DFT results

Calculations on C2H6IAs (space group Pbca, no. 61) with PET-OMAD-S+D3(BJ) (machine-learned potential) yield a lowest optical phonon at the zone centre (negative if imaginary) of -152.8 cm⁻¹. Calculations on manganese carbide (Mn2C) (space group Pnnm, no. 58) (spins up-up-down-down) with PBEsol yield a density of states within about 0.4 eV of the Fermi level of 1.329 states/eV per atom, a largest spin moment on one atom of 0.000 μB and an energy relative to the parallel start of 6.153 meV per Mn atom. Calculations on the Nb-Mo-Cu compound Nb5MoCu4 (space group P4/mmm, no. 123) with SevenNet-l3i5 (machine-learned potential) yield a shear modulus (Hill average) of 28.44 GPa, a Young's modulus (Hill average) of 80.61 GPa, an elastic constant C11 of 169.6 GPa, an elastic constant C12 of 160.0 GPa, an elastic constant C13 of 148.4 GPa and an elastic constant C33 of 208.8 GPa. With PET-OMat-S (machine-learned potential), we obtain for AgInSe2 (space group Amm2) a shear modulus (Hill average) of 11.31 GPa, a Young's modulus (Hill average) of 31.08 GPa, a highest zone-centre vibration of the computed cell of 201.2 cm⁻¹, an energy relative to the I-42d order of 67.93 meV/atom, a Poisson's ratio (Hill average) of 0.374 and a longitudinal speed of sound in a polycrystal of 3.228 km/s. As measured, AgInSe2 (tetragonal chalcopyrite, I-42d) has a longitudinal speed of sound of 3.296 km/s (ceramic, ultrasonic resonance interference). Calculations on GeSn4S7Se3 (space group P3m1, no. 156) with r2SCAN+rVV10 yield a calculated smallest direct gap of 0.848 eV. Calculations on HfSi2C3 (space group P3m1, no. 156) with r2SCAN+rVV10 yield a density of 6.507 g/cm³, a mean distance to the nearest neighbour of 1.871 Å, a lattice constant a of 2.868 Å, a lattice constant c of 9.696 Å and a mean distance from the Hf site to its 7 nearest neighbours of 2.799 Å. Calculations on IBr3 (space group P-1, no. 2) (at 1 GPa) with rev-vdW-DF2 (remark: doubtful) yield a mean electron mass of 0.28 electron masses. Calculations on Ag5Al2 (space group I4/mmm) with PET-OMat-S (machine-learned potential) yield a bulk modulus of 90 GPa. Calculations on osmium gallium oxide (OsGaO4) (space group P2_1/c, no. 14) with rMS-RPBEl yield a density of states within about 0.4 eV of the Fermi level of 0.547 states/eV per atom. With r2SCAN, we obtain for Pb2Sn2SSe3 (space group P3m1, no. 156) a lattice constant a of 5.082 Å, a lattice constant c of 12.37 Å, a density of 5.526 g/cm³, a mean distance to the nearest neighbour of 2.835 Å, a shortest distance from Pb to its first shell of neighbours of 2.911 Å and a longest distance from Pb to its first shell of neighbours of 3.440 Å. With rVV10, we obtain for C7H3F2As (space group P2_1/m, no. 11) (at 2 GPa) a hole mass (harmonic mean over directions) of 2.107 m_e. With rev-vdW-DF2, we obtain for indium hydride (In5H9) (space group I4mm, no. 107) a density of 4.167 g/cm³, a mean distance to the nearest neighbour of 1.667 Å, a lattice constant a of 9.826 Å and a mean distance from the In site to its first shell of neighbours of 1.995 Å.